Calculated properties

## tetragonal zirconium(IV) oxide in P4$_2$/nmc, no. 137, biaxial ε$_∥$ = +3%, (001) plane
PBE results
lowest zone-center optical phonon frequency (negative if imaginary): -62.72 cm⁻¹
direction-averaged optical dielectric constant: 5.566
directionally averaged long-wavelength refractive index: 2.359
extraordinary minus ordinary refractive index: -0.233
experimental value: ZrO2 (tetragonal, P42/nmc): refractive index = 2.05 (film, visible region, approximate); unstrained ZrO2 (phase not stated): size of the birefringence = 0.07; unstrained ZrO2 (tetragonal, P42/nmc): electronic permittivity = 4.9 (orientation average)

## BaSrHfSnO6 in P42/m
PBE results
remark: doubtful
hole conductivity effective mass (directional harmonic mean): 2.081 m_0

## GeSc2Se4, sheet, -0.75% biaxial strain in its plane
vdW-DF-C09 results
remark: doubtful
IP: 5.18 eV

## Ti$_2$GaC MAX phase, under +5.4% shear between [0001] and [11-20]
PBEsol results
density of states within about 0.2 eV of the Fermi energy: 0.335 states/eV per atom
E$_{strained}$ − E$_{unstrained}$: 13.68 meV/atom
shear stress: 5.923 GPa

## orthorhombic GeS in Pnma, +3% biaxial strain in the (100) plane
rev-vdW-DF2 results
cell volume per atom: 21.8 Å³ per atom
experimental value: unstrained GeS (Pnma): volume = 20.48 Å³/atom (diffraction)

## cubic K$_4$SnS$_4$ in P-43m, no. 215, biaxial ε$_∥$ = -0.75%, (001) plane
PBE results
crystallographic density D$_x$: 2.375 g/cm3
mean distance to the closest neighbouring atom: 2.790 Å
d$_{min}$(Sn–first shell): 2.431 Å
longest Sn bond length in the first coordination shell: 2.431 Å
ε$_{zz}$ (z normal to the (001) plane): 0.525 %

## CdZnBr$_4$, free-standing 2D crystal
PBE results
average in-plane Young's modulus of the sheet: 24.47 N/m

## rhombohedral Pb$_2$NI in R-3m, no. 166
LAK results
cell volume per atom: 27.6 Å³ per atom

## tetragonal BaTiO3 in P4mm, -2.4% uniaxial strain along [110]
PBEsol results
remark: without LO-TO splitting
highest Γ-point phonon frequency: 548 cm⁻¹
experimental value: unstrained BaTiO3 (P4mm): highest zone-centre phonon = 515 cm⁻¹ (single crystal, Raman)

## cubic thallium monoiodide
PBE results
crystallographic density D$_x$: 6.989 g/cm3
mean distance to the closest neighbouring atom: 3.711 Å
cell parameter a: 4.286 Å
mean distance between the iodine site and the 8 closest atoms: 3.711 Å
experimental value: density = 7.45 g/cm³ (cubic, calculated from unit cell), a = 4.198 Å (CsCl type)

## tetragonal SrAl$_2$TiO$_6$ in P4/mmm, no. 123
HSE06+D3(BJ)-ATM results
computed smallest valence-to-conduction band gap at the same k-point: 1.741 eV

## trigonal Pb$_3$SSe$_2$ in P-3m1, no. 164
PBE results
enthalpy of formation: -0.55 eV/atom